formula	space group	system	method	remark	highest zone-center phonon frequency [cm⁻¹]	measured
WPtSi	#63	-	MACE-MPA-0 (machine-learned potential)	doubtful: it relaxed to a cell whose proportions differ from the given one's by over 8%; without LO-TO splitting	253	-
ordered Sn₀.₂₅Ge₀.₂₅Si₀.₅O₂	#5	-	MACE-MPA-0 (machine-learned potential)	without LO-TO splitting	1042	-
ScBN₂	#166	-	r2SCAN+D3(BJ)-ATM	without LO-TO splitting	760	-
NiSi	#59	uniaxially strained by +1.2% along [010]	DFT-LDA	without LO-TO splitting	430	NiSi (Pnma): highest zone-centre phonon = 398 cm⁻¹ (film, Raman scattering at room temperature)
BAlAsSb	Pmm2	-	DFT (PBEsol)	without LO-TO splitting	556	-
HfSSe	-	freestanding sheet, +0.8% uniaxial strain along the shortest lattice vector	SevenNet-0 (machine-learned potential)	without LO-TO splitting	298	-
CdHgS2	P-4m2	-	MACE-MPA-0 (machine-learned potential)	without LO-TO splitting	255	-
K₂HgF₄	#139	-	DFT (PBEsol)	without LO-TO splitting	389	-